Calculated properties

palladium (space group Fm3̄m), at 15 gigapascals; DFT (PBEsol); V/N 13.7 Å^3/atom; vs lab value: Pd (Fm-3m) at ambient pressure: volume = 14.75 Å³/atom (diffraction)